{"formula": "In4N3P", "sg": "P3m1, trigonal", "xc": "MACE-MPA-0 (machine-learned potential)", "remark": "without LO-TO splitting", "maximum zone-center phonon frequency (no LO-TO splitting) [cm⁻¹]": 522}
{"formula": "MgScCu2", "sg": "Fm-3m, cubic", "xc": "DFT (r2SCAN)", "remark": "without LO-TO splitting", "maximum zone-center phonon frequency (no LO-TO splitting) [cm⁻¹]": 279}
{"formula": "HfSnPtSe6", "sg": "Cm, monoclinic", "case": "lattice parameters set to TiSnPtSe6 values", "xc": "r2SCAN+D3(BJ)", "remark": "without LO-TO splitting", "maximum zone-center phonon frequency (no LO-TO splitting) [cm⁻¹]": 253}
{"formula": "VNi2Si2", "sg": "I4/mmm, tetragonal", "xc": "PET-OMat-S (machine-learned potential)", "remark": "without LO-TO splitting", "maximum zone-center phonon frequency (no LO-TO splitting) [cm⁻¹]": 576}
{"formula": "CaZnGa2Al", "sg": "I-4m2, tetragonal", "case": "ε_biax = +3% in the (001) plane", "xc": "HISS", "remark": "without LO-TO splitting", "maximum zone-center phonon frequency (no LO-TO splitting) [cm⁻¹]": 267}
{"formula": "wurtzite GaAs", "sg": "P63mc, hexagonal", "xc": "PET-OMAD-S+D3(BJ) (machine-learned potential)", "remark": "without LO-TO splitting", "maximum zone-center phonon frequency (no LO-TO splitting) [cm⁻¹]": 267, "experimental value": "GaAs (P63mc): highest zone-centre phonon 267 cm⁻¹ (nanostructure, Raman scattering at room temperature)"}
{"formula": "AuInS2", "sg": "P-4m2", "xc": "PET-OMAD-S (machine-learned potential)", "remark": "without LO-TO splitting", "maximum zone-center phonon frequency (no LO-TO splitting) [cm⁻¹]": 279}
{"formula": "Li2CdF6", "sg": "Fm-3m, cubic", "xc": "DFT (r2SCAN)", "remark": "without LO-TO splitting", "maximum zone-center phonon frequency (no LO-TO splitting) [cm⁻¹]": 530}
{"formula": "Sr2AuBiO6", "sg": "C2/m", "case": "+1.6% biaxial strain in the (010) plane", "xc": "DFT (PBEsol)", "remark": "without LO-TO splitting", "maximum zone-center phonon frequency (no LO-TO splitting) [cm⁻¹]": 655}
{"formula": "TaV2Ru", "sg": "F-43m", "xc": "DFT (PBEsol)", "remark": "without LO-TO splitting", "maximum zone-center phonon frequency (no LO-TO splitting) [cm⁻¹]": 283}
{"formula": "HfPt2Au", "sg": "I4/mmm, tetragonal", "case": "ε_biax = +0.5% in the (001) plane", "xc": "PET-MAD-S 1.6 (machine-learned potential)", "remark": "without LO-TO splitting", "maximum zone-center phonon frequency (no LO-TO splitting) [cm⁻¹]": 144}
{"formula": "BaCu3O4", "sg": "Cmmm, orthorhombic", "xc": "DFT (PBEsol)", "remark": "without LO-TO splitting", "maximum zone-center phonon frequency (no LO-TO splitting) [cm⁻¹]": 553}